DFT results

Compound; Symmetry; Case; expt.; Theory; Remark; Result
BiKS₂; #166; (112̄0)-oriented surface, film thickness 12.3 Å; -; DFT-LDA; doubtful: it includes the strain energy of another functional's geometry; E_surf 0.5 J m⁻²
BiCd₂Ga₂S₈Sb; #5; -; -; DFT (PBEsol); -; theoretical Eg 0.9 eV
CGe₂Si₂Sn; #156; (112̄0)-oriented surface, film thickness 7.6 Å; -; DFT (PBEsol); -; electron affinity χ 4.6 eV
C₂GeSi₃; #5; -; -; HSE06@PBE; -; theoretical Eg^dir 0.951 eV
InSn; #123; -; -; DFT (PBE); -; volume 28 Å^3/atom
BiS₄SbSn; #160; -; -; rVV10; -; "unit-cell edge length a 4.065 Å; c 38.00 Å; theoretical density 5.293 g/cc; average nearest-neighbour interatomic distance 2.817 Å; average layer-to-layer distance 12.67 Å"
RhCo3Si4; R3; Ge substituting for Si (next to 6 Co, 1 Rh and 6 Si), 1 in 16; -; DFT (PBEsol); doubtful: it includes the strain energy of another functional's geometry; substitution energy 0.8 eV
wurtzite AlN; P63mc; (11-20) surface, 7.8 Å film; AlN (wurtzite, P63mc): electron affinity = 1.9 eV (298 K); PBE0@PBE; -; electron affinity χ 2.3 eV
BaHfO₂; #160; (112̄0)-oriented surface, film thickness 7.3 Å; -; DFT (PBE); -; work function 2.3 eV
fcc Sr; -; -; -; DFT (PBE); doubtful; "ħω_p (directional average) 1.973 eV; product of resistivity and electron mean free path, averaged over directions 25.56 10⁻¹⁶ Ω m²"
MgTe; #186; (101̄0)-oriented surface, film thickness 4.0 Å; -; DFT (PBE); -; "average nearest-neighbour interatomic distance 2.734 Å; vertical distance between the film's topmost and bottommost nuclei 2.662 Å; shortest interatomic contact 2.732 Å"
Al2NP; R3m; (11-20) surface, 8.6 Å film; -; DFT (PBEsol); -; theoretical Eg^dir 0.917 eV
MoSeTe; #164; ultrathin sheet, N = 4 layers; -; HSE06@PBE; -; theoretical Eg 0.8 eV
FeNi; #5; cobalt atom occupying an iron lattice site (site 2 of 3), 16.7% Co substitution; -; DFT (PBEsol); -; "unit-cell edge length a 4.299 Å; b 7.452 Å; c 4.300 Å; average bond length at the dopant site (12 nearest neighbors) 2.475 Å; ΔV_atom/V_atom -0.629 %"
Bi₂O₂Se; #139; (101)-oriented surface, film thickness 11.1 Å; -; DFT-LDA; -; electron affinity χ 3.6 eV
Al2PAs; R3m; (11-20) surface, 9.9 Å film; -; HSE06 hybrid DFT; -; IP 6.0 eV
Hf₂SSe₄Sn₂Te₃; #1; -; -; DFT (PBEsol); doubtful: it includes the strain energy of another functional's geometry; mixing energy relative to HfSnS₂Se₂ and HfSnTe₂Se₂ in the C2 structure 2.203 meV per atom
NiSi2; Fm-3m; (111) surface, 12.4 Å film; -; MACE-MPA-0 (machine-learned potential); -; E_surf 1.1 J m⁻²
AlInO₃; #161; -; -; DFT (PBE); -; incompressibility 167 GPa
CsGaS₂-mC16; #15; (001)-oriented surface, film thickness 11.0 Å; -; revPBE+D3(BJ); doubtful: it includes the strain energy of another functional's geometry; E_surf 0.5 J m⁻²
Si₂SrZn₂; #44; (010)-oriented surface, film thickness 4.4 Å; -; MACE-MPA-0 (machine-learned potential); -; E_surf 0.6 J m⁻²
Ge₂SSe; #26; ultrathin sheet, 1-layer-thick film; -; rev-vdW-DF2; -; energy of cleavage 0.5 J m⁻²
C₂MoSi; #186; -; -; r2SCAN meta-GGA; -; formation energy from the elements 0.2 eV per atom
BaSnS2; P21/c; -; volume = 28.57 Å³/atom (diffraction); PET-OMAD-S+D3(BJ) (machine-learned potential); -; volume 26 Å^3/atom
GeSSe₃Sn; -; ultrathin sheet; -; PBE+D3(BJ); -; average electron effective mass 0.36 m0
Pb₅S₃SeTe; #160; bismuth atom occupying a lead lattice site (site 1 of 5), substitution level 1/20; -; DFT (PBEsol); -; "unit-cell edge length a 4.285 Å; c 52.10 Å; average bond length at the dopant site (6 nearest neighbors) 2.866 Å; ΔV_atom/V_atom -0.074 %"
CCaFKO₃; -; (112̄0)-cut slab, approximately 8 Å thick, with Se on the outermost O sites; -; PBE+D4; -; theoretical Eg 2.8 eV
B₄Ni₃Os; #6; -; -; DFT (PBE); -; volume 9 Å^3/atom
MoS₄W; #187; scandium atom occupying a tungsten lattice site, substitution level 1/4; -; r2SCAN+D3(BJ); -; "unit-cell edge length a 3.224 Å; c 12.22 Å; average bond length at the dopant site (6 nearest neighbors) 2.486 Å; ΔV_atom/V_atom 2.287 %"
GaInSe₂; #160; ultrathin sheet, N = 2 layers; -; r2SCAN+D3(BJ); -; theoretical Eg 1.4 eV
Al₁₀CuTa; #2; neutral aluminum vacancy defect (next to 10 Al, 1 Cu and 1 Ta), supercell size: 36 atoms; -; DFT (PBEsol); -; "mean outward displacement of first-shell atoms from the defect site -0.060 Å; greatest distance moved by any host atom 0.253 Å"
orthorhombic CMo₂; -; -; -; revPBE; -; DOS within ~0.4 eV of EF 0.587 states/eV per atom